Simulation summary

Q: What does DFT (PBEsol) give for Ge$_{7}$Pb (P3m1) (+2.4% uniaxial deformation along [1$\bar{1}$00])?
A: The average DOS within approximately ±0.2 eV of the Fermi level is 0.148 states/eV per atom.

Q: What does rev-vdW-DF2 give for WSn2 (P6222) (remark: doubtful: it includes the strain energy of another functional's geometry)?
A: The ΔH$_{f}$ is 0.72 eV per atom.

Task: estimate the DFT (PBEsol) result for Co$_{6}$GeSi$_{5}$ (Pmm2) (-2.25% uniaxial deformation along [001], cell otherwise fixed).
Answer: ⟨d$_{NN}$⟩ 2.310 Å, d$_{min}$(Ge–first shell) 2.349 Å and longest Ge–X distance (X = first-shell neighbor) 2.735 Å

Q: What does MACE-MPA-0 (machine-learned potential) give for NbHfSrPbO6 (#216) (-1% biaxial strain in the (001) plane)?
A: The strain-induced change in total energy is 2.927 meV atom⁻¹ and the mean in-plane stress σ$_{∥}$ (positive = tensile) is -3.383 GPa.

Q: What does rVV10 give for MgNiS$_{2}$ (Fd$\bar{3}$m) (in the unit cell of MnNiS$_{2}$)?
A: The average DOS within approximately ±0.4 eV of the Fermi level is 0.566 states/eV per atom and the spin polarization P close to the Fermi level is 5.35 %.

Task: estimate the DFT (PBEsol) result for Se$_{8}$Sn$_{3}$Zr (R$\bar{3}$m).
Answer: mass per unit volume 5.707 g/cm3, ⟨d$_{NN}$⟩ 2.700 Å, unit-cell parameter a 7.651 Å, cell parameter along the c axis 18.59 Å and average distance from the Se site to its 3 nearest neighbors 2.714 Å

Q: What does PET-OMAD-S (machine-learned potential) give for Ga$_{13}$Ge$_{2}$ (R$\bar{3}$m)?
A: The ΔH$_{f}$ is 0.08 eV per atom.

Task: estimate the DFT (LDA) result for rutile O$_{2}$Ti ((001)-plane biaxial strain: +1%, cell clamped out of plane).
Answer: wavenumber of the lowest-lying optical phonon at the Brillouin zone centre (negative if imaginary) 75.30 cm⁻¹

Q: What does PBE+U give for Mn$_{3}$Nb$_{4}$O$_{13}$ (Cm)?
A: The highest spin magnetic moment among all atomic sites is 4.570 Bohr magnetons.

Task: estimate the DFT (r2SCAN) result for B$_{12}$Th (Fm$\bar{3}$m) (P = 2.5 GPa).
Answer: average DOS within approximately ±0.4 eV of the Fermi level 0.122 states/eV per atom

Q: What does DFT (PBEsol) give for wurtzite InSb (P6$_{3}$mc) (under biaxial strain of +1% in the (0001) plane)?
A: The wavenumber of the lowest-lying optical phonon at the Brillouin zone centre (negative if imaginary) is 27.67 cm⁻¹.

Q: What does DFT (PBE) give for Ba2BiTaO6 (R-3) (-3% biaxial strain in the (0001) plane, other dimensions held)?
A: The ⟨d$_{NN}$⟩ is 2.155 Å, the d$_{min}$(Ba–first shell) is 2.669 Å and the longest Ba–X distance (X = first-shell neighbor) is 2.669 Å.

Task: estimate the DFT (PBE) result for CdFe$_{2}$O$_{6}$Sr$_{3}$ (C2/m) (under biaxial strain of +0.8% in the (100) plane).
Answer: cell volume per atom 14.7 Å^3/atom

Q: What does GFN1-xTB (tight binding) give for NbSSe (R3m) (under biaxial strain of +1.6% in the (0001) plane)?
A: The cell volume per atom is 16.9 Å^3/atom.

Q: What does GW (G₀W₀@PBE) give for LiI (P63mc)?
A: The calculated energy band gap is 6.57 eV.
In the lab, LiI (P63mc) shows an optical gap of 6.12 eV (film, exciton spectrum).

Q: What does AM05 give for AlAsInP (R3m)?
A: The calculated energy band gap is 0.76 eV.